Crystal  Symmetry  System  Theory  Remark  Result  measured
tetragonal CaRuY₂  #123  (110) face, 4.8 Å film  rev-vdW-DF2  -  calculated band gap 0.00 eV  -
tetragonal BeMgO₄Zn₂  #121  -  BEEF-vdW  -  reciprocal of the direction-averaged inverse hole effective mass 0.894 m₀  -
orthorhombic Ga₂N₅Sc₃  #71  (010) face, 8.9 Å film  r2SCAN  -  ionization energy 4.22 eV  -
Cu2Al3  P-3m1  (11-20) surface, 6.1 Å film  r2SCAN  -  work function φ 4.66 eV  -
Zn3Al  I4/mmm  Ge substituting for Al, 1 in 8  PBEsol  -  DOS within ~0.4 eV of E_F 0.316 states/eV per atom  -
CrRh2Co  I4/mmm  -  r2SCAN  -  V/N 13.2 Å3/atom  -
tetragonal Ge₃Np  #123  neutral O at an interstitial site, 32-atom cell  PBEsol  -  maximum host-atom displacement 0.362 Å  -
orthorhombic Al₃In₂Sb₅  #44  (010) face, 11.1 Å film  HSE06  -  ionization energy 5.08 eV  -
monoclinic AuPd₃Zn  #15  (001) face, 4.5 Å film  PBEsol  -  work function φ 5.23 eV  -
rhombohedral Mo₃V₂  #166  neutral vacancy on the Mo sublattice (next to 4 Mo and 4 V), 35-atom cell, Mo-rich  PET-MAD-S 1.6 (machine-learned potential)  -  defect formation enthalpy ΔH_f 3.71 eV  -
CsK2Cl3  Immm  (010) surface, 9.8 Å film  optPBE-vdW  doubtful: it includes the strain energy of another functional's geometry  surface energy γ 0.19 J/m²  -
orthorhombic AlGa₅Mn₆  #65  (010) face, 5.7 Å film  r2SCAN  -  DOS within ~0.2 eV of E_F 0.509 states/eV per atom; max. atomic spin moment m_s 3.962 μB  -
tetragonal Ga₂Mo₂Ti  #127  (100) face, 16.7 Å film  HSE06  -  work function φ 4.21 eV  -
tetragonal Fe₅NiPdPt₃  #99  -  PBEsol  -  V/N 12.9 Å3/atom  -
rhombohedral Al₄C₆Hf₂Zr  #160  Si-for-C substitution (site 2 of 6), 1 in 24  optB88-vdW  doubtful: it includes the strain energy of another functional's geometry  substitution energy 3.33 eV  -
rhombohedral HgO₂Zn  #166  -  HSE06  -  calculated minimum direct band gap 2.315 eV  -
tetragonal Cs₃H₅Pd  #127  neutral vacancy on the H sublattice (1-fold site), 36-atom cell  r2SCAN  -  calculated max. energy gap near E_F 1.098 eV; calculated E_gap (HOMO-LUMO) 1.098 eV  -
tetragonal Ni₃Sb  #139  -  HISS  -  DOS within ~0.4 eV of E_F 0.324 states/eV per atom  -
rock salt HfN  -  -  r2SCAN  -  a-axis lattice constant 4.525 Å  a = 4.527 Å (powder X-ray diffraction)
tetragonal AlMo₄Nb₅  #123  (101) face, 9.5 Å film  HSE06  -  work function φ 3.71 eV  -
tetragonal AgAs₂LiRa  #119  S-for-As substitution, 1 in 10  PET-MAD-S 1.6 (machine-learned potential)  -  substitution energy -1.37 eV  -
Cu2C3S3  P-1  Sn substituting for S (site 2 of 3), 1 in 12  LDA  -  DOS within ~0.4 eV of E_F 0.249 states/eV per atom  -
trigonal AgIn₃IrPdY₃  #143  Mg-for-In substitution, 1 in 9  LDA  -  DOS within ~0.4 eV of E_F 0.570 states/eV per atom  -
trigonal AgIn₃La₃Rh₂  #157  -  r2SCAN  -  DOS within ~0.4 eV of E_F 0.660 states/eV per atom  -
tetragonal AlAs₂B  #115  P-for-As substitution (next to 2 Al and 2 B), 1 in 16  PBEsol  -  substitution energy -0.41 eV  -
tetragonal InSn₃  #139  (100) face, 9.3 Å film  PBEsol  -  DOS within ~0.2 eV of E_F 0.563 states/eV per atom  -
BeAg2SnS4  I-42m  (100) surface, 7.9 Å film  HISS  -  ionization energy 6.18 eV  -
tetragonal MgN₂Zr  #141  (101) face, 12.0 Å film  HSE06  -  calculated band gap 2.25 eV  -
cubic CoNbO₆Sr₂  #225  neutral antisite Co on the Nb sublattice, 40-atom cell  r2SCAN  -  average outward displacement of the defect's nearest neighbors 0.001 Å; maximum host-atom displacement 0.115 Å  -
monoclinic FeHf₅Sb₂  #15  Zn-for-Fe substitution, 1 in 4  HSE06  doubtful: it includes the strain energy of another functional's geometry  substitution energy -0.98 eV  -
orthorhombic Cd₂MgSSe₂  #36  (010) face, 3.6 Å film  HISS  -  ionization energy 6.73 eV  -
orthorhombic KNi₂SeTe  #63  -  HSE06  -  E_form -0.50 eV/atom  -